First-principles data

r2SCAN run on orthorhombic TiCuB (Cmcm), -1.5% isotropic strain within the (001) plane finished: a = 3.203 Å, b = 13.04 Å, c-axis length = 3.034 Å, crystallographic density Dx = 6.406 g cm⁻³, avg. NN distance rNN = 2.099 Å, min. B–1NN distance = 1.761 Å
r2SCAN run on tetragonal TaV5Rh2 (P-4m2) finished: a = 4.802 Å, c-axis length = 4.866 Å, crystallographic density Dx = 9.494 g cm⁻³, avg. NN distance rNN = 2.472 Å
r2SCAN run on tetragonal SrCa3S4 (P4/mmm) finished: a = 4.100 Å, c-axis length = 11.56 Å, crystallographic density Dx = 2.870 g cm⁻³, avg. NN distance rNN = 2.845 Å
HSE06 run on monoclinic Cd3HgSe3Te (Cm) finished: a = 16.35 Å, b = 4.429 Å, c-axis length = 7.650 Å, crystallographic density Dx = 6.119 g cm⁻³, avg. NN distance rNN = 2.688 Å, ∠(a, c) of the conventional cell = 117.9 degrees
r2SCAN run on rhombohedral BaMg2As2O8 (R-3), 6 GPa finished: a = 4.954 Å, c-axis length = 21.89 Å, crystallographic density Dx = 4.965 g cm⁻³, avg. NN distance rNN = 1.825 Å, min. Mg–1NN distance = 2.025 Å, longest Mg–neighbour distance in the first coordination sphere = 2.061 Å
r2SCAN run on tetragonal MgAg2SnS4 (I-4) finished: a = 5.833 Å, c-axis length = 11.21 Å, crystallographic density Dx = 4.242 g cm⁻³, avg. NN distance rNN = 2.454 Å
r2SCAN+D3(BJ) run on Ti2WMoS2Se6 (Pmm2), -2% biaxial strain in the (010) plane finished: a = 3.256 Å, b = 12.79 Å, c-axis length = 5.737 Å, crystallographic density Dx = 6.352 g cm⁻³, avg. NN distance rNN = 2.475 Å, min. W–1NN distance = 2.516 Å
r2SCAN+rVV10 run on α-molybdenum ditelluride, -1% isotropic strain within the (0001) plane finished: a = 3.511 Å, c-axis length = 14.28 Å, crystallographic density Dx = 7.651 g cm⁻³, avg. NN distance rNN = 2.717 Å, min. Mo–1NN distance = 2.717 Å, longest Mo–neighbour distance in the first coordination sphere = 2.717 Å; vs experimental value: unstrained MoTe2 (P63/mmc): density = 7.7 g/cm³; unstrained MoTe2 (P63/mmc): a = 3.52, c = 13.91 Å (single crystal, 100 K, single-crystal X-ray diffraction)
r2SCAN run on orthorhombic BaSrAl4S4Se4 (C222), 6 GPa finished: a = 5.944 Å, b = 10.45 Å, c-axis length = 10.52 Å, crystallographic density Dx = 3.951 g cm⁻³, avg. NN distance rNN = 2.383 Å, min. Ba–1NN distance = 3.134 Å
r2SCAN run on orthorhombic CuSi (Immm), 7.5 GPa finished: a = 2.479 Å, b = 3.552 Å, c-axis length = 11.90 Å, crystallographic density Dx = 5.809 g cm⁻³, avg. NN distance rNN = 2.370 Å, min. Cu–1NN distance = 2.389 Å
r2SCAN run on monoclinic Sn5GeSi3C (Cm), 1.5 GPa finished: a = 21.34 Å, b = 4.092 Å, c-axis length = 5.799 Å, crystallographic density Dx = 5.191 g cm⁻³, avg. NN distance rNN = 2.383 Å, min. C–1NN distance = 2.208 Å
r2SCAN run on Na2InI3 (Immm) finished: a = 4.646 Å, b = 6.733 Å, c-axis length = 14.24 Å, crystallographic density Dx = 4.038 g cm⁻³, avg. NN distance rNN = 3.245 Å, mean In–neighbor distance (6 nearest neighbors) = 3.431 Å
r2SCAN run on ThTlInF6 (P-6), +3% biaxial strain in the (0001) plane finished: a = 7.059 Å, c-axis length = 3.788 Å, crystallographic density Dx = 6.758 g cm⁻³, avg. NN distance rNN = 2.469 Å, min. In–1NN distance = 2.816 Å, longest In–neighbour distance in the first coordination sphere = 3.076 Å
rev-vdW-DF2 run on 3R-tungsten diselenide (R3m), +0.5% isotropic strain within the (0001) plane finished: a = 3.318 Å, c-axis length = 19.58 Å, crystallographic density Dx = 9.124 g cm⁻³, avg. NN distance rNN = 2.541 Å, min. Se–1NN distance = 2.541 Å, longest Se–neighbour distance in the first coordination sphere = 2.542 Å; vs experimental value: unstrained WSe2 (P63/mmc): density = 9.2 g/cm³
r2SCAN run on orthorhombic Ga5BAs6 (Pmm2) finished: a = 3.897 Å, b = 11.73 Å, c-axis length = 5.532 Å, crystallographic density Dx = 5.311 g cm⁻³, avg. NN distance rNN = 2.327 Å
r2SCAN run on rhombohedral KCa2InBr6 (R3) finished: a = 7.877 Å, c-axis length = 19.52 Å, crystallographic density Dx = 3.389 g cm⁻³, avg. NN distance rNN = 2.962 Å